First-principles data

crystal  symmetry  case  method  remark  result  expt.
AcScTeO$_6$  P312, trigonal  +2% uniaxial strain along [0001]  MACE-MPA-0+D3(BJ) (machine-learned potential)  -  strain energy 2.144 meV/atom; uniaxial stress (tension positive) 2.362 GPa  -
HgP$_2$  Pna2$_1$, orthorhombic  +0.75% uniaxial strain along [001]  DFT (r2SCAN)  without LO-TO splitting  top zone-centre optical mode 461 1/cm  -
Ti3Cu  Pm-3n  on the lattice of Ti3Pd  WC  -  calculated band gap 0.0 eV  -
TiNi$_3$Li$_2$  P4/mmm, tetragonal  on the lattice of TiNi3Zn2  DFT (PBEsol)  -  calculated band gap 0.0 eV  -
Mg$_2$Zn$_3$S$_4$Te  R3m, rhombohedral  -0.75% biaxial strain in the (0001) plane  hybrid DFT (HSE06)  -  a 3.960 Å; cell length c 49.93 Å; volumetric mass density 3.678 g cm⁻³; mean nearest-neighbor separation 2.402 Å; shortest Te–neighbor distance in the first coordination shell 2.658 Å; distance from tellurium to the furthest atom in its first coordination sphere 2.767 Å  -
BaAg$_2$Si$_2$  I4/mmm, tetragonal  -  SevenNet-l3i5 (machine-learned potential)  -  atomic volume 22 Å³/atom  -
IrRu  Pm-3m  -  vdW-DF2  doubtful  formation enthalpy 0.5 eV atom⁻¹  -
WNb  P42/mmc  -  r2SCAN+SOC  -  density of states within about 0.2 eV of the Fermi energy 0.882 states/eV per atom  -
MgSe  Pmmn, orthorhombic  -  PET-OMAD-S (machine-learned potential)  -  VRH shear modulus G 10.34 GPa; VRH Young's modulus 27.90 GPa; Hill-averaged Poisson ratio 0.349; polycrystalline longitudinal elastic wave velocity v$_l$ 3.826 km s⁻¹; transverse wave speed c$_T$ in a polycrystalline solid 1.842 km s⁻¹; Debye temperature from elastic constants 202.7 K  -
CuLi  Pm-3m  -  hybrid DFT (HSE06)  -  calculated band gap 0.0 eV  -
FeSi-type RuSi  -  +1.5% biaxial strain in the (001) plane  HSE12s  -  calculated band gap 0.6 eV  unstrained RuSi (P213): band gap 0.31 eV (activated resistivity)
BSi$_2$As  I-42d, tetragonal  -  DFT (LDA)  -  bulk elastic modulus 116 GPa  -